Computed values

MnIrSe4 (P2/m) was studied in r2SCAN+rVV10, where its volume equals 20.2 Å³/atom.
KNa2NiO2 (P2_1/c) was studied in DFT (r2SCAN), where its volume equals 16.4 Å³/atom.
CrMn2Zn (P4/mmm) was studied in DFT (r2SCAN), where its volume equals 14.2 Å³/atom.
Within r2SCAN+U, CaVF4 (I4_1md) is found to have a volume of 14.1 Å³/atom.
K4PoSe (P4/mmm) was studied in r2SCAN+rVV10, where its volume equals 42.0 Å³/atom.
Within DFT (r2SCAN), Ca2AlSn (P2_1/m) is found to have a volume of 29.4 Å³/atom.
Within r2SCAN+rVV10, RbPuTe2 (R-3m) is found to have a volume of 38.6 Å³/atom.
Within DFT (r2SCAN), URu4B4 (I41/acd) is found to have a volume of 11.6 Å³/atom. Experiment gives it a volume of 11.58 Å³/atom (diffraction).
NaZn4P3 (R-3m) was studied in DFT (r2SCAN), where its volume equals 18.4 Å³/atom.
Within DFT (r2SCAN), ordered CaSe0.5S0.5 (P4/nmm) is found to have a volume of 24.6 Å³/atom.
Within r2SCAN+rVV10, C10H16Br2N2O2S (P-1) is found to have a volume of 9.8 Å³/atom.
Within DFT (r2SCAN), PbB4S7 (Pmn2_1) is found to have a volume of 16.3 Å³/atom.
Y4NiTe3 (Cmmm) was studied in r2SCAN+rVV10, where its volume equals 27.7 Å³/atom.
Within DFT (r2SCAN), Sc13Ni6In (R-3m) is found to have a volume of 19.2 Å³/atom.
Within DFT (r2SCAN), K3PmSm2O6 (C2/m) is found to have a volume of 17.2 Å³/atom.
NiIrVS4 (Imma) was studied in DFT (r2SCAN), where its volume equals 16.6 Å³/atom.
Within r2SCAN+rVV10, GePO3F (P2_1/c) is found to have a volume of 14.1 Å³/atom.
TlPtF6 (R-3) was studied in DFT (r2SCAN), where its volume equals 16.0 Å³/atom.
Na2ZnGe2Se6 (I4/mcm) was studied in r2SCAN+rVV10, where its volume equals 25.5 Å³/atom. As measured, Na2ZnGe2Se6 (I4/mcm) has a volume of 25.62 Å³/atom (293 K, diffraction).
Within DFT (r2SCAN), ordered SrAg2Ga0.5Al1.5 (P-4m2) is found to have a volume of 22.0 Å³/atom.
PbAuAsO4 (P2/c) was studied in DFT (r2SCAN), where its volume equals 17.2 Å³/atom.
Within DFT (r2SCAN), Nb4NiRu5 (C2/m) is found to have a volume of 15.1 Å³/atom.
BiPaO4 (I4_1/amd) was studied in DFT (r2SCAN), where its volume equals 13.7 Å³/atom.
TlMgPuBr6 (P-31c) was studied in r2SCAN+rVV10, where its volume equals 34.5 Å³/atom.